DFT results

ordered ZnSe0.5Te0.5 (R-3m)
functional: PET-MAD-S 1.6 (machine-learned potential)
shear modulus (Hill average): 34.06 GPa
Young's modulus (Hill average): 87.57 GPa
elastic constant C11: 112.2 GPa
elastic constant C12: 47.29 GPa
elastic constant C13: 44.27 GPa
elastic constant C33: 116.6 GPa

ordered ZnS0.4Se0.2Te0.4 (C2221)
functional: MACE-MPA-0 (machine-learned potential)
shear modulus (Hill average): 22.16 GPa
Young's modulus (Hill average): 58.23 GPa
highest zone-centre vibration of the computed cell: 270.4 cm⁻¹
energy relative to the Imm2 order: -1.596 meV/atom

ordered InP0.5Sb0.5 (P-4m2)
functional: DFT-PBEsol
remark: doubtful
shear modulus (Hill average): 21.90 GPa
Young's modulus (Hill average): 57.70 GPa
elastic constant C11: 81.67 GPa
elastic constant C12: 35.25 GPa
elastic constant C13: 41.30 GPa
elastic constant C33: 75.52 GPa

CGe3 (P63mc)
functional: GFN1-xTB (tight binding)
shear modulus (Hill average): 33.32 GPa
Young's modulus (Hill average): 89.32 GPa
elastic constant C11: 125.1 GPa
elastic constant C12: 81.18 GPa
elastic constant C13: 58.31 GPa
elastic constant C33: 201.3 GPa

O4PTa (Cmmm)
functional: DFT-PBEsol
remark: doubtful
shear modulus (Hill average): 149.1 GPa
Young's modulus (Hill average): 378.6 GPa
Poisson's ratio (Hill average): 0.269
longitudinal speed of sound in a polycrystal: 7.663 km/s
transverse speed of sound in a polycrystal: 4.305 km/s
elastic Debye temperature: 673.6 K

zinc-blende aluminium phosphide
functional: SevenNet-l3i5 (machine-learned potential)
shear modulus (Hill average): 41.53 GPa
Young's modulus (Hill average): 107.3 GPa
elastic constant C11: 120.3 GPa
elastic constant C12: 68.92 GPa
elastic constant C44: 57.26 GPa
Poisson's ratio (Hill average): 0.292

Rb2MgF4 (I4/mmm), on the lattice of K2MgF4
functional: PET-MAD-S 1.6 (machine-learned potential)
shear modulus (Hill average): 26.84 GPa
Young's modulus (Hill average): 72.31 GPa
elastic constant C11: 130.7 GPa
elastic constant C12: 49.89 GPa
elastic constant C13: 47.84 GPa
elastic constant C33: 158.4 GPa

Ba2ZrTe4 (barium zirconium telluride) (I4/mmm)
functional: PET-OMat-S (machine-learned potential)
shear modulus (Hill average): 12.67 GPa
Young's modulus (Hill average): 33.98 GPa
elastic constant C11: 65.31 GPa
elastic constant C12: 16.25 GPa
elastic constant C13: 23.25 GPa
elastic constant C33: 65.05 GPa

AlAsBiIn (Pmm2)
functional: DFT-PBE
shear modulus (Hill average): 22.03 GPa
Young's modulus (Hill average): 56.51 GPa
Poisson's ratio (Hill average): 0.283
longitudinal speed of sound in a polycrystal: 3.579 km/s
transverse speed of sound in a polycrystal: 1.969 km/s
elastic Debye temperature: 207.8 K

ordered Sc0.75In0.25N (Pm-3m)
functional: DFT-PBE
shear modulus (Hill average): 130.4 GPa
Young's modulus (Hill average): 318.0 GPa
elastic constant C11: 334.3 GPa
elastic constant C12: 115.8 GPa
elastic constant C44: 146.8 GPa

Ge5Sn7 (P3m1)
functional: DFT-r2SCAN
remark: doubtful
shear modulus (Hill average): 32.60 GPa
Young's modulus (Hill average): 80.57 GPa
elastic constant C11: 97.81 GPa
elastic constant C12: 28.94 GPa
elastic constant C13: 21.04 GPa
elastic constant C33: 120.3 GPa

TiPb2TaO6 (titanium lead tantalum oxide) (Fm-3m)
functional: SevenNet-0 (machine-learned potential)
shear modulus (Hill average): 72.79 GPa
Young's modulus (Hill average): 191.8 GPa
elastic constant C11: 293.3 GPa
elastic constant C12: 116.3 GPa
elastic constant C44: 63.86 GPa
Poisson's ratio (Hill average): 0.318

cubic germanium monoselenide
functional: DFT-r2SCAN
shear modulus (Hill average): 47.92 GPa
Young's modulus (Hill average): 114.4 GPa
elastic constant C11: 172.5 GPa
elastic constant C12: 7.13 GPa
elastic constant C44: 32.71 GPa
Poisson's ratio (Hill average): 0.194

ZrSiSe (P4/nmm), on the lattice of ZrSiS
functional: DFT-PBE
shear modulus (Hill average): 96.54 GPa
Young's modulus (Hill average): 241.4 GPa
elastic constant C11: 269.9 GPa
elastic constant C12: 109.2 GPa
elastic constant C13: 112.8 GPa
elastic constant C33: 243.0 GPa

C2S (P21/c)
functional: rigid-ion Morse (force field)
shear modulus (Hill average): 25.90 GPa
Young's modulus (Hill average): 70.09 GPa
Poisson's ratio (Hill average): 0.353
longitudinal speed of sound in a polycrystal: 6.195 km/s
transverse speed of sound in a polycrystal: 2.953 km/s
elastic Debye temperature: 412.7 K
measured: Ca2SiO4 (phase not stated): Young's modulus 140 GPa

ordered Cd0.625Hg0.375S0.875Se0.125 (R3m)
functional: Stillinger-Weber (force field)
shear modulus (Hill average): 33.08 GPa
Young's modulus (Hill average): 84.23 GPa
elastic constant C11: 109.2 GPa
elastic constant C12: 38.99 GPa
elastic constant C13: 36.71 GPa
elastic constant C33: 114.0 GPa

intermetallic GaSn11 (Cm)
functional: MACE-MPA-0 (machine-learned potential)
shear modulus (Hill average): 9.95 GPa
Young's modulus (Hill average): 27.80 GPa
Poisson's ratio (Hill average): 0.396
longitudinal speed of sound in a polycrystal: 2.902 km/s
transverse speed of sound in a polycrystal: 1.203 km/s
elastic Debye temperature: 134.0 K

NbW3CN3 (Cm)
functional: MACE-MPA-0 (machine-learned potential)
shear modulus (Hill average): 148.5 GPa
Young's modulus (Hill average): 393.7 GPa

ClNPt2 (P-4m2)
functional: optB88-vdW
shear modulus (Hill average): 34.11 GPa
Young's modulus (Hill average): 93.88 GPa
elastic constant C11: 185.2 GPa
elastic constant C12: 63.78 GPa
elastic constant C13: 110.1 GPa
elastic constant C33: 231.9 GPa

NaSrIn3P4 (P-43m)
functional: DFT-PBE
shear modulus (Hill average): 13.32 GPa
Young's modulus (Hill average): 36.29 GPa
elastic constant C11: 66.18 GPa
elastic constant C12: 32.85 GPa
elastic constant C44: 11.46 GPa

Gd2GaAlO6 (R3)
functional: MACE-MPA-0 (machine-learned potential)
shear modulus (Hill average): 57.97 GPa
Young's modulus (Hill average): 155.0 GPa
elastic constant C11: 259.1 GPa
elastic constant C12: 137.8 GPa
elastic constant C13: 94.16 GPa
elastic constant C33: 257.9 GPa

Ge3N8Zr3 (R3)
functional: MACE-MPA-0 (machine-learned potential)
shear modulus (Hill average): 45.86 GPa
Young's modulus (Hill average): 121.1 GPa
elastic constant C11: 172.7 GPa
elastic constant C12: 69.48 GPa
elastic constant C13: 79.10 GPa
elastic constant C33: 221.6 GPa

molybdic oxide (Pm-3m)
functional: DFT (LDA)
shear modulus (Hill average): 120.5 GPa
Young's modulus (Hill average): 309.4 GPa
elastic constant C11: 609.0 GPa
elastic constant C12: 52.56 GPa
elastic constant C44: 63.41 GPa
Poisson's ratio (Hill average): 0.283

Ge3SiSn2 (P3m1)
functional: PET-OMAD-S (machine-learned potential)
shear modulus (Hill average): 29.77 GPa
Young's modulus (Hill average): 75.74 GPa
elastic constant C11: 96.31 GPa
elastic constant C12: 39.57 GPa
elastic constant C13: 27.44 GPa
elastic constant C33: 117.2 GPa

wurtzite indium(III) arsenide (P63mc)
functional: DFT-PBE
remark: doubtful
shear modulus (Hill average): 23.51 GPa
Young's modulus (Hill average): 60.69 GPa
elastic constant C11: 81.76 GPa
elastic constant C12: 37.00 GPa
elastic constant C13: 24.97 GPa
elastic constant C33: 97.48 GPa
measured: InAs (F-43m): shear modulus 28 GPa, Young's modulus 74 GPa

Ti2PbSnO6 (titanium lead tin oxide) (R-3)
functional: SevenNet-l3i5 (machine-learned potential)
shear modulus (Hill average): 30.80 GPa
Young's modulus (Hill average): 81.75 GPa
elastic constant C11: 157.7 GPa
elastic constant C12: 71.11 GPa
elastic constant C13: 36.52 GPa
elastic constant C33: 120.8 GPa

barium zirconium trisulfide (Pnma), on the lattice of BaZrSe3
functional: DFT-PBEsol
shear modulus (Hill average): 20.93 GPa
Young's modulus (Hill average): 50.54 GPa
Poisson's ratio (Hill average): 0.207
longitudinal speed of sound in a polycrystal: 3.727 km/s
transverse speed of sound in a polycrystal: 2.264 km/s
measured: unstrained BaZrS3 (Pnma): Young's modulus 84.2 GPa (single crystal, nanoindentation)

intermetallic InGa2Bi3 (P3m1)
functional: PET-OMAD-S (machine-learned potential)
shear modulus (Hill average): 14.96 GPa
Young's modulus (Hill average): 39.60 GPa
elastic constant C11: 59.87 GPa
elastic constant C12: 27.51 GPa
elastic constant C13: 23.70 GPa
elastic constant C33: 68.27 GPa

SnSe (Fm-3m), on the lattice of CdSe
functional: DFT-r2SCAN
shear modulus (Hill average): 34.69 GPa
Young's modulus (Hill average): 93.42 GPa
elastic constant C11: 258.8 GPa
elastic constant C12: 22.74 GPa
elastic constant C44: 10.19 GPa
Poisson's ratio (Hill average): 0.346
measured: unstrained SnSe (Pnma): shear modulus 9.7 GPa (ultrasonic pulse echo); unstrained SnSe (α, Pnma): Young's modulus 39 GPa, Poisson's ratio 0.22

ordered Al0.5In0.5CuO2 (P-3m1)
functional: DFT-PBE
shear modulus (Hill average): 46.98 GPa
Young's modulus (Hill average): 126.6 GPa
elastic constant C11: 183.9 GPa
elastic constant C12: 81.15 GPa
elastic constant C13: 97.31 GPa

SrLi3AuSb2 (strontium lithium gold antimonide) (R3m)
functional: MACE-MPA-0 (machine-learned potential)
shear modulus (Hill average): 18.45 GPa
Young's modulus (Hill average): 48.38 GPa
elastic constant C11: 84.15 GPa
elastic constant C12: 24.78 GPa
elastic constant C13: 19.35 GPa
elastic constant C33: 88.99 GPa

ordered YTa0.5Nb0.5O4 (C2)
functional: SevenNet-l3i5 (machine-learned potential)
shear modulus (Hill average): 59.54 GPa
Young's modulus (Hill average): 156.2 GPa
Poisson's ratio (Hill average): 0.312
longitudinal speed of sound in a polycrystal: 5.875 km/s
transverse speed of sound in a polycrystal: 3.072 km/s
elastic Debye temperature: 438.4 K